DFT results

## chalcopyrite CuGaS2 (space group I-42d), -0.75% uniaxial strain along [100]
DFT (r2SCAN) results
orientationally averaged effective hole mass (harmonic average): 0.464 m₀
strain-induced change in total energy: 0.228 meV atom⁻¹
uniaxial stress σ (positive in tension): -0.441 GPa
lab value: unstrained CuGaS2 (I-42d): hole mass = 0.69 m_e (single crystal, Hall-effect analysis)